Calculations on a mercury substitutional on gold (HgAu) in orthorhombic gold copper oxide AuCuO (space group Cmme) (1 in every 8 substituted) with PET-MAD-S 1.6+D3(BJ) (machine-learned potential) yield an energy of substitution of -0.26 eV.
Calculations on tetragonal intermetallic Ni<sub>3</sub>Fe(100) (space group I4/mmm) (7.0-Å-thick slab) with SevenNet-0 (machine-learned potential) yield a surface energy σ of 1.97 J m⁻².
With PBE, we obtain for a neutral Al vacancy (site 2 of 3) in Ga3Al3As5Sb (space group P3m1) (36-atom cell) a mean outward displacement of first-shell atoms from the defect site of -0.204 Å and a maximum host-atom displacement Δr<sub>max</sub> of 0.340 Å.
Calculations on a nanosheet of trigonal ordered GaTe<sub>0.5</sub>Se<sub>0.5</sub> (space group P-3m1) (3L) with PBE+D3(BJ) yield a hole effective mass (harmonic mean over directions) of 1.288 m_e.
Calculations on a neutral antimony vacancy (VSb) in InSb (indium antimonide) (periodic cell with 32 atoms) with PBE yield a mean outward displacement of first-shell atoms from the defect site of -0.095 Å and a maximum host-atom displacement Δr<sub>max</sub> of 0.717 Å.
With PBE, we obtain for monoclinic ordered CuIn<sub>0.5</sub>Al<sub>0.5</sub>O<sub>2</sub>(010) (space group C2/m) (6.2-Å-thick slab) an average nearest-neighbour interatomic distance of 1.885 Å, a slab thickness between the outermost nuclei of 4.812 Å and a smallest interatomic separation of 1.781 Å.
With PBE, we obtain for C38-type manganese aluminum germanide(100) (7.7-Å-thick slab) a workfunction of 4.56 eV.
Calculations on a nanosheet of rhombohedral SbInSeTe<sub>2</sub> (space group R3m) (3L) with PBE+D3(BJ) (remark: doubtful) yield a workfunction of 4.22 eV.
With PBEsol, we obtain for tetragonal intermetallic TiTaRu<sub>2</sub>(110) (space group P4/mmm) (4.3-Å-thick slab) a workfunction of 4.40 eV.
Calculations on a nanosheet of trigonal Pd<sub>3</sub>P<sub>2</sub>S<sub>8</sub> (palladium thiophosphate) (space group P-3m1) (1-layer slab) with HSE06@PBE yield an ionization potential (IP) of 7.35 eV.
Calculations on tetragonal Ga<sub>2</sub>AlPAs<sub>2</sub>(100) (space group I-4m2) (5.9-Å-thick slab) with HSE06@PBE yield a calculated lowest direct bandgap of 1.327 eV.
Calculations on neutral antisite mercury on the cadmium sublattice (HgCd) (site 2 of 4) in orthorhombic ordered Cd<sub>0.8</sub>Hg<sub>0.2</sub>Se<sub>0.4</sub>Te<sub>0.6</sub> (space group Imm2) (30-atom supercell, referenced to the pure elements) with r2SCAN yield an E<sub>form</sub> of 0.90 eV.
In experiments on MoTe2 (P63/mmc), the electron affinity is 4.14 eV (film, 5.6 nm, UPS valence edge combined with the Tauc gap). With rev-vdW-DF2, we obtain for a nanosheet of hexagonal molybdenum ditelluride (3L) an electron affinity of 4.16 eV.
Calculations on a neutral interstitial hydrogen atom (H<sub>i</sub>) in C15 YRh<sub>2</sub> (periodic cell with 24 atoms) with PBEsol yield a maximum host-atom displacement Δr<sub>max</sub> of 0.080 Å.
With PBE, we obtain for the (010) surface of MgZn3O4 (space group Cm) (6.6 Å film) an ionization potential (IP) of 5.92 eV.
With PBE+rVV10L, we obtain for a neutral zirconium vacancy (VZr) (site 2 of 2) in orthorhombic ordered ZrGe<sub>0.5</sub>Si<sub>0.5</sub>O<sub>4</sub> (space group Cmm2) (24-atom supercell, referenced to the pure elements) (remark: doubtful: it includes the strain energy of another functional's geometry) an E<sub>form</sub> of 14.97 eV.